HSE06 hybrid DFT run on Co4PdCu (P-6), constrained to the Co4NiCu lattice finished: density of states within about 0.2 eV of the Fermi level = 0.368 states/eV per atom, spin polarisation near the Fermi level = -42.62 %, largest spin moment on one atom = 2.119 μB
rev-vdW-DF2 run on ZrPtSe2Te2 (P-3m1) finished: density of states within about 0.2 eV of the Fermi level = 0.247 states/eV per atom
HSE06 hybrid DFT run on ScIrPdB2 (I-4m2), on the lattice of ScIrCoB2 finished: density of states within about 0.2 eV of the Fermi level = 0.219 states/eV per atom, shear modulus (Hill average) = 170.6 GPa, Young's modulus (Hill average) = 436.2 GPa, elastic constant C11 = 514.9 GPa, elastic constant C12 = 293.9 GPa, elastic constant C13 = 207.9 GPa
BEEF-vdW run on Hf3SiO (Cmcm) finished: density of states within about 0.2 eV of the Fermi level = 0.290 states/eV per atom
AM05 run on La5Ag4Sn (P4/mmm), constrained to the La5Ag4Al lattice finished: density of states within about 0.2 eV of the Fermi level = 1.108 states/eV per atom
DFT-LDA run on Hf2Ni3Si4 (P-3m1) finished: density of states within about 0.2 eV of the Fermi level = 0.357 states/eV per atom
HSE06 hybrid DFT run on Zr6Ge2N (P-31m), +1% isotropic strain within the (11-20) plane finished: density of states within about 0.2 eV of the Fermi level = 0.583 states/eV per atom, energy relative to the unstrained cell = 1.580 meV/atom, mean in-plane stress, positive in tension = 1.347 GPa
HISS run on GdPt3Ge (P4mm) finished: density of states within about 0.2 eV of the Fermi level = 0.320 states/eV per atom, spin polarisation near the Fermi level = 1.31 %, shear modulus (Hill average) = 61.41 GPa, Young's modulus (Hill average) = 160.5 GPa, elastic constant C11 = 220.1 GPa, elastic constant C12 = 101.3 GPa
MS0 run on CePtGa2 (Cmcm) (remark: doubtful: the average over energy may be far from the value at the Fermi level itself, and can even change the other way) finished: density of states within about 0.2 eV of the Fermi level = 0.954 states/eV per atom
r2SCAN meta-GGA run on BaNiPb2 (Cmcm) finished: density of states within about 0.2 eV of the Fermi level = 0.648 states/eV per atom
PBEsol+SOC run on LuAlSi2 (P-3m1) finished: density of states within about 0.2 eV of the Fermi level = 0.270 states/eV per atom
r2SCAN meta-GGA run on MgSc2N (P6_3/mmc), -3% isotropic strain within the (0001) plane finished: density of states within about 0.2 eV of the Fermi level = 0.933 states/eV per atom, mean in-plane stress, positive in tension = -7.647 GPa
DFT (PBEsol) run on SrMoS3 (Pm-3m), pressure: 6 GPa finished: density of states within about 0.2 eV of the Fermi level = 0.462 states/eV per atom
MS0 run on CaTiN2 (I41/amd) finished: density of states within about 0.2 eV of the Fermi level = 0.018 states/eV per atom
r²SCAN+rVV10 run on Ba2AgAl (R3m) finished: density of states within about 0.2 eV of the Fermi level = 0.769 states/eV per atom, mean Fermi velocity = 2.728 10⁵ m/s
r2SCAN meta-GGA run on Mn3Al2Sn (Cmmm) finished: density of states within about 0.2 eV of the Fermi level = 0.605 states/eV per atom, spin polarisation near the Fermi level = -35.76 %, largest spin moment on one atom = 3.463 μB
r2SCAN meta-GGA run on LuGeSi (Cmcm), constrained to the YGeSi lattice finished: density of states within about 0.2 eV of the Fermi level = 0.387 states/eV per atom, shear modulus (Hill average) = 45.99 GPa, Young's modulus (Hill average) = 110.8 GPa, Poisson's ratio (Hill average) = 0.204, longitudinal speed of sound in a polycrystal = 4.117 km/s, transverse speed of sound in a polycrystal = 2.510 km/s
r²SCAN+SOC run on CrIr3 (Pm-3m), +0.75% uniaxial strain along [111] finished: density of states within about 0.2 eV of the Fermi level = 0.693 states/eV per atom, largest spin moment on one atom = 2.485 μB, largest orbital moment on one atom, in size = 0.081 μB
HSE06 hybrid DFT run on LiIrPb2O6 (R3) finished: density of states within about 0.2 eV of the Fermi level = 0.301 states/eV per atom, shear modulus (Hill average) = 46.08 GPa, Young's modulus (Hill average) = 114.8 GPa, elastic constant C11 = 184.5 GPa, elastic constant C12 = 71.33 GPa, elastic constant C13 = 40.77 GPa
HSE06 hybrid DFT run on Mo2TaNbAs6 (Cm), pressure: 6 GPa finished: density of states within about 0.2 eV of the Fermi level = 0.296 states/eV per atom
SCAN run on Zr2S3 (C2/m) finished: density of states within about 0.2 eV of the Fermi level = 0.465 states/eV per atom
optB88-vdW run on Li2InGa4 (C2/m) finished: density of states within about 0.2 eV of the Fermi level = 0.364 states/eV per atom
BEEF-vdW run on Ba5AuZn4 (P4/mmm), +1.5% uniaxial strain along [100], other dimensions held finished: density of states within about 0.2 eV of the Fermi level = 0.934 states/eV per atom
DFT-LDA run on In4AlPSb4 (R3m) finished: density of states within about 0.2 eV of the Fermi level = 0.051 states/eV per atom
DFT-LDA run on NbW2Mo4 (C2/m), pressure: 8 GPa finished: density of states within about 0.2 eV of the Fermi level = 0.493 states/eV per atom
r2SCAN meta-GGA run on Mn2AlB2 MAB phase finished: density of states within about 0.2 eV of the Fermi level = 0.319 states/eV per atom, spin polarisation near the Fermi level = 52.75 %, largest spin moment on one atom = 0.512 μB; vs experiment: ordered moment 0.71 μB (for Mn, at 1.6 K, by neutron diffraction)
DFT (PBEsol) run on Co5Pd (P4/mmm), -1.5% isotropic strain within the (110) plane finished: density of states within about 0.2 eV of the Fermi level = 1.119 states/eV per atom, spin polarisation near the Fermi level = -72.04 %, largest spin moment on one atom = 1.691 μB, mean in-plane stress, positive in tension = -4.847 GPa
r²SCAN+SOC run on CoPt7 (Fm-3m) (remark: doubtful: the run may have ended in a false, metastable or unconverged electronic or spin state) finished: density of states within about 0.2 eV of the Fermi level = 1.250 states/eV per atom, largest spin moment on one atom = 2.262 μB, largest orbital moment on one atom, in size = 0.069 μB
BEEF-vdW run on Cs2LaRuO6 (Fm-3m) finished: density of states within about 0.2 eV of the Fermi level = 0.673 states/eV per atom
r2SCAN meta-GGA run on Ru3GaGe2 (P6/mmm) (remark: doubtful) finished: density of states within about 0.2 eV of the Fermi level = 1.087 states/eV per atom
SCAN run on CaO2 (Fm-3m) (remark: doubtful: a missing or small moment may come from starting with too little spin, or none) finished: density of states within about 0.2 eV of the Fermi level = 2.001 states/eV per atom, mean Fermi velocity = 2.137 10⁵ m/s
EV93 run on Ge3S4Te2 (C2/m) finished: density of states within about 0.2 eV of the Fermi level = 0.186 states/eV per atom